orthorhombic GeSi4C in Imm2, #44, uniaxial strain ε = -1% along [001] | DFT-LDA | DOS within ~0.2 eV of E_F: 0.045 states/eV per atom | strain energy: 0.771 meV per atom | uniaxial normal stress (compression negative): -1.473 GPa
monoclinic Li4ScNbN4 in P2/m, #10 | DFT (PBEsol) | formation enthalpy: -1.13 eV atom⁻¹
Ba2SrZr2SnO9 in P3m1, +2% biaxial strain in the (0001) plane | DFT (PBE) | V/N: 15.2 Å³/atom
bcc Na | PW91 | V/N: 36.6 Å³/atom; vs experimental value: volume 37.98 Å³/atom (78 K, diffraction)
monoclinic Zr3SiO8 in P2/m, #10, in the Sn3SiO8 lattice | DFT (PBE) | nearest-neighbor distance averaged over all atoms: 1.951 Å | avg. NN distance at the Zr site (6 neighbors): 2.079 Å
orthorhombic SnGeSeTe in Pmc2_1, #26, (100) plane strained biaxially by -2% | DFT-LDA | strain energy: 4.171 meV per atom | avg. in-plane stress (+ = tension): -1.341 GPa
hexagonal Ni4MgGe in P-6m2, #187 | WC | DOS within ~0.2 eV of E_F: 0.645 states/eV per atom
Hf5SiN8 in R-3m, at 10 GPa | DFT (PBEsol) | conduction-band effective mass: 0.32 m_e